DFT results

* trigonal CoCu2Sn2 [P3m1, trigonal], at 16 GPa: r²SCAN (remark: without LO-TO splitting) highest Γ-point phonon frequency 276 1/cm
* rhombohedral Ca2PCl [R-3m, rhombohedral]: PBEsol total (electronic + ionic) dielectric constant 14
* tetragonal TaPt [P4/nmm, tetragonal], +3% biaxial strain in the (100) plane: r²SCAN cell parameter along the c axis 6.149 Å, density 18.36 g cm⁻³, average nearest-neighbor distance ⟨dNN⟩ 2.695 Å, shortest Ta–neighbor distance in the first coordination shell 2.695 Å, maximum first-shell bond length around tantalum 3.446 Å, out-of-plane strain normal to (100) -4.011 %
* trigonal Mg3Zn2HgS6 [P3m1, trigonal]: PBEsol volume 22 Å^3/atom
* GeSiC2 [R3m], +1% uniaxial strain along [0001]: PBEsol volume 12 Å^3/atom
* monoclinic Pb2SiGe3 [Cm, monoclinic]: PBEsol+SOC mean density of states in a window of roughly ±0.2 eV centred on EF 0.111 states/eV per atom
* rhombohedral Be2Zn3Se4Te [R3m, rhombohedral]: vdW-DF-cx effective mass of electrons 0.14 m₀
* PtPd [P-6m2]: HSE12 calculated band gap 0.0 eV
* orthorhombic Sr2SnO4 [Cmce, orthorhombic], -1% biaxial strain in the (100) plane: HSE06 calculated band gap 4.8 eV; vs measured: unstrained Sr2SnO4 (Cmce): optical gap = 4.6 eV (roughly, at an unstated temperature, by optical absorption)
* cubic CsVN2 [Fd-3m, cubic]: RPA@r2SCAN formation energy per atom -0.7 eV/atom
* chalcopyrite LiAlTe2: HSE06 formation energy per atom -0.9 eV/atom
* cubic Rb2SiH6 [Fm-3m, cubic]: PET-OMAD-S (machine-learned potential) B0 17 GPa
* rhombohedral InGaY2N4 [R3m, rhombohedral]: HSE06 calculated smallest direct gap 1.722 eV
* tetragonal Ba2SrLa3Ca6 [I4mm, tetragonal], +1.5% biaxial strain in the (110) plane: HISS mean density of states in a window of roughly ±0.4 eV centred on EF 1.170 states/eV per atom, energy difference ΔE with respect to the unstrained lattice 1.375 meV atom⁻¹, avg. in-plane stress (+ = tension) 0.327 GPa
* AgBrCl [P21/m]: vdW-DF3-opt2 volume 26 Å^3/atom
* L12 Fe3Ga: HSE06 mean density of states in a window of roughly ±0.4 eV centred on EF 0.526 states/eV per atom, near-EF spin polarization -52.49 %, maximum site-projected spin moment 2.957 Bohr magnetons; vs measured: Fe3Ga (Fm-3m): ordered moment = 1.7 μB (for Fe)
* tetragonal BaCaSe2 [P4/mmm, tetragonal]: PET-OMAD-S (machine-learned potential) volume 31 Å^3/atom
* trigonal GeScSbSe [P3m1, trigonal]: HSE06+D3(BJ) calculated band gap 0.8 eV
* tetragonal IrCuPt4 [I422, tetragonal]: PBEsol calculated band gap 0.0 eV
* trigonal Ce2O2Se [P-3m1, trigonal]: MACE-MPA-0 (machine-learned potential) (remark: without LO-TO splitting) highest Γ-point phonon frequency 345 1/cm
* triclinic TiAl3 [P-1, triclinic]: optB86b-vdW mean density of states in a window of roughly ±0.4 eV centred on EF 0.466 states/eV per atom
* rhombohedral ZnIn2TiO6 [R3, rhombohedral], -1.5% uniaxial strain along [0001]: r²SCAN total (electronic + ionic) dielectric constant 20
* W3Fe5 [P4/mmm], at 3 GPa: r²SCAN (remark: without LO-TO splitting) highest Γ-point phonon frequency 316 1/cm
* orthorhombic TiTa3 [Immm, orthorhombic], at 8 GPa: PBEsol volume 17 Å^3/atom
* monoclinic Cs3Rb3Cl2Br4 [C2, monoclinic]: vdW-DF2 effective mass of electrons 0.38 m₀
* cubic NbCo4Al [F-43m, cubic], +1.5% uniaxial strain along [001]: HSE06 calculated band gap 0.0 eV
* rhombohedral Cd4SSe2Te [R3m, rhombohedral]: PET-OMat-S (machine-learned potential) formation energy per atom -0.6 eV/atom
* rhombohedral Au [R-3m, rhombohedral]: WC volume 17 Å^3/atom; vs measured: Au (Fm-3m): volume = 16.88 Å³/atom (293 K, diffraction)
* SrZnAsF [P4/nmm]: HSE06@PBE calculated smallest direct gap 1.481 eV
* tetragonal Tl2AsBi [I-42d, tetragonal]: TPSS (remark: doubtful: it includes the strain energy of another functional's geometry) formation energy per atom 0.2 eV/atom
* monoclinic Mg8NiRh3 [C2/m, monoclinic]: PBEsol formation energy per atom -0.3 eV/atom
* tetragonal AuZn2AlTe4 [I-42m, tetragonal]: PBEsol elastic constant C13 44.10 GPa, elastic constant C33 71.58 GPa, elastic constant C44 30.05 GPa, Poisson's ratio (Voigt–Reuss–Hill average) 0.318, longitudinal wave speed cL in a polycrystal 3.633 km s⁻¹, polycrystalline transverse sound velocity 1.878 km s⁻¹